Calculated properties

- A15 Cr3Si: DFT-PBE average volume per atom 11.5 Å³ per atom [experimental value: volume 11.81 Å³/atom (diffraction)]
- ordered MgS0.5Se0.5 (P4/mmm, tetragonal), ε_[110] = -1.5%, uniaxial: DFT (LDA) hole effective mass (harmonic mean over directions) 0.398 mₑ
- PbSiCSn (Cm, monoclinic), at p = 0.5 GPa: DFT-PBEsol average volume per atom 20.2 Å³ per atom
- Bi2TiAlO6 (Fm-3m, cubic), at p = 6 GPa: PET-OMat-S (machine-learned potential) average volume per atom 11.4 Å³ per atom
- orthorhombic tridymite (SiO2) (C2221, orthorhombic), +1.6% strain along the [100] axis, no transverse cell relaxation: SevenNet-l3i5+D3(BJ) (machine-learned potential) energy relative to the unstrained structure 0.741 meV atom⁻¹, uniaxial stress (tension positive) 1.010 GPa
- HfZrTi2O8 (Pmm2, orthorhombic), ε_[001] = +2.4%, uniaxial: DFT-PBEsol lattice parameter along the a axis 3.844 angstrom, lattice constant b 3.862 angstrom, unit cell dimension c 10.34 angstrom, density 5.339 g/cm3, mean nearest-neighbor separation 1.986 angstrom, shortest O–neighbor distance in the first coordination shell 1.951 angstrom
- Ni (Im-3m, cubic): DFT-PBEsol N(E_F) 1.564 states/eV per atom, Fermi velocity averaged over the Fermi surface 2.918 10⁵ m/s, degree of spin polarisation around E_F -56.16 %, maximum local spin moment 0.549 μB [experimental value: Ni (Fm-3m): ordered moment 0.62 μB (for Ni, neutron scattering)]
- Ta3W2Pt5 (P4/mmm, tetragonal), (001) in-plane biaxial strain of -1.5%: EAM (force field) (remark: doubtful: it relaxed to a cell whose proportions differ from the given one's by over 8%) average volume per atom 16.4 Å³ per atom
- Ta2O5 (Cmmm, orthorhombic), (100) in-plane biaxial strain of -1%: DFT-PBEsol distance from Ta to its farthest first-shell neighbor 2.178 angstrom, strain along the (100) plane normal 0.696 %
- FeNiB2 (Amm2): vdW-DF-C09 net magnetization 0.21 μ_B/atom
- Ga2AsSb (Cm): DFT-PBEsol E_f -0.01 eV/atom
- wurtzite AlN (P63mc): DFT-HSE06 calculated energy band gap 5.75 eV [experimental value: band gap 6.2 eV (wurtzite, 300 K, direct)]